{"formula": "Bi2Po3", "sg": "R-3m", "xc": "rev-vdW-DF2", "formation enthalpy [eV/atom]": -0.13}
{"formula": "La1 Os1 Si1", "sg": "#129", "xc": "DFT (PBE)", "mean atomic volume [Å3/atom]": 21.8}
{"formula": "La1 Lu3 O6", "sg": "#176", "xc": "r2SCANh", "formation enthalpy [eV/atom]": -3.80}
{"formula": "F4 Sc1 Tl1", "sg": "#127", "xc": "r2SCAN+rVV10", "formation enthalpy [eV/atom]": -3.49}
{"formula": "As4 Fe3 Ni4", "sg": "#99", "xc": "r2SCAN meta-GGA", "formation enthalpy [eV/atom]": -0.14}
{"formula": "In1 Pt1 Y1", "sg": "#189", "xc": "r2SCAN meta-GGA", "mass density [g/cm3]": 10.18, "cohesive energy (E_coh) [eV/atom]": 5.19, "DOS(EF) [per eV per atom]": 0.82}
{"formula": "Co3 Ta5", "sg": "#140", "xc": "DFT (PBE)", "mean atomic volume [Å3/atom]": 15.3}
{"formula": "Bi2Hf5S13", "sg": "C2/m", "xc": "r2SCAN+rVV10", "mean atomic volume [Å3/atom]": 23.9}
{"formula": "ZnFeGe2O6", "sg": "C2/c", "xc": "r2SCAN+U", "maximum on-site magnetic moment [μB]": 3.48, "saturation magnetisation μ_0M_s [T]": 0.00, "FM stabilisation energy against the most favourable competing order [meV per magnetic atom]": -2}
{"formula": "K2 Pd1 Te2", "sg": "#71", "xc": "HSE06 hybrid DFT", "computed Eg (direct) [eV]": 1.91}
{"formula": "Mg1 Mn2 O6 Ti1", "sg": "#146", "xc": "r2SCAN+U", "mean atomic volume [Å3/atom]": 10.3}
{"formula": "As2 S1 Se2", "sg": "#8", "xc": "vdW-DF-cx", "mass density [g/cm3]": 4.84, "energy relative to the most stable decomposition products [meV atom⁻¹]": 52}
{"formula": "elpasolite K2NaRhF6", "xc": "DFT (PBE)", "net magnetization [μB per atom]": 0.00}
{"formula": "Ag1 F6 Hg1 Lu1", "sg": "#174", "xc": "HSE06 hybrid DFT", "net magnetization [μB per atom]": 0.00}
{"formula": "Ir1 Sm1", "sg": "#221", "xc": "DFT (PBE)", "modulus of rigidity [GPa]": 34, "elastic modulus [GPa]": 93}
{"formula": "D019 Ti3Sn", "sg": "P63/mmc", "xc": "r2SCAN meta-GGA", "mass density [g/cm3]": 6.11, "energy relative to the most stable decomposition products [meV atom⁻¹]": 27, "cohesive energy (E_coh) [eV/atom]": 4.64, "DOS(EF) [per eV per atom]": 1.07, "experiment": "density = 6 g/cm³"}
{"formula": "zirconium(I) bromide (ZrBr)", "sg": "#166", "xc": "DFT (PBE)", "mean atomic volume [Å3/atom]": 28.3, "experiment": "volume = 24.86 Å³/atom (diffraction)"}
{"formula": "Ca1 F4 Mg1", "sg": "#15", "xc": "r2SCAN meta-GGA", "mass density [g/cm3]": 3.18, "energy relative to the most stable decomposition products [meV atom⁻¹]": 36, "cohesive energy (E_coh) [eV/atom]": 5.22}
{"formula": "Ca1 Mn2 N2", "sg": "#71", "case": "start: r²SCAN", "xc": "spin-polarised G₀W₀@r2SCAN", "lowest empty d level relative to the conduction band minimum (G0W0 on top of r²SCAN) [eV]": 0.00}
{"formula": "RhSi2", "sg": "Fm-3m", "xc": "r2SCAN meta-GGA", "B0 [GPa]": 173}
{"formula": "copper aluminum selenide (CuAlSe2)", "sg": "#26", "xc": "HSE06 hybrid DFT", "mean atomic volume [Å3/atom]": 21.9, "experiment": "CuAlSe2 (I-42d): volume = 21.54 Å³/atom (diffraction)"}
{"formula": "Be2VF6", "sg": "P-1", "xc": "r2SCAN+U", "formation enthalpy [eV/atom]": -3.29}
{"formula": "Hf5FeTe2", "sg": "I4/mcm", "case": "no spin", "xc": "r2SCAN+rVV10", "mean atomic volume [Å3/atom]": 20.2}
{"formula": "Cr1 H2 Ni2", "sg": "#12", "case": "double counting: fixed, kelvin: 600", "xc": "PBEsol+DMFT at 600 K with a fixed double counting, paramagnetic", "DMFT gap in the paramagnetic phase [eV]": 0.0, "effective mass enhancement from dynamical mean-field theory": 3.1, "Sommerfeld coefficient γ per formula unit from DMFT [mJ/(mol K²)]": 32.3, "maximum persistent local moment μ_loc (one Cartesian component, paramagnetic DMFT) [μB]": 2.2, "largest unscreened (instantaneous) local moment along one axis within DMFT [μB]": 2.90}
{"formula": "Ba1 Fe4 Lu1 O7", "sg": "#1", "xc": "r2SCAN+U", "remark": "the magnetic order is undecided", "net magnetization [μB per atom]": 0.08}
{"formula": "Co1 La1 Ni4", "sg": "#65", "xc": "r2SCAN meta-GGA", "mean atomic volume [Å3/atom]": 14.2}
{"formula": "K4 Te4 Zr1", "sg": "#114", "xc": "DFT (PBE)", "net magnetization [μB per atom]": 0.00}
{"formula": "Na2PdC2", "sg": "P-3m1", "xc": "r2SCAN+rVV10", "mass density [g/cm3]": 3.33, "cohesive energy (E_coh) [eV/atom]": 4.42}
{"formula": "NaCl-type lanthanum monotelluride", "case": "compare: elements", "xc": "DFT-LDA", "V_LDA [Å3/atom]": 31.91, "LDA-calculated formation enthalpy ΔHf at 0 K [eV/atom]": -1.616, "experiment": "volume = 33.22 Å³/atom (diffraction), formation enthalpy = -279.2 kJ/mol (298 K, Knudsen effusion mass spectrometry)"}
{"formula": "TlLaF6", "sg": "C2", "xc": "r2SCAN meta-GGA", "mass density [g/cm3]": 7.30, "energy relative to the most stable decomposition products [meV atom⁻¹]": 31, "cohesive energy (E_coh) [eV/atom]": 4.64}
{"formula": "As2 Ba2 Zn1", "sg": "#72", "xc": "r2SCAN+rVV10", "energy relative to the most stable decomposition products [meV atom⁻¹]": -57}
{"formula": "Mn4Te3Se", "sg": "I-42m", "xc": "r2SCAN meta-GGA", "net magnetization [μB per atom]": 0.00}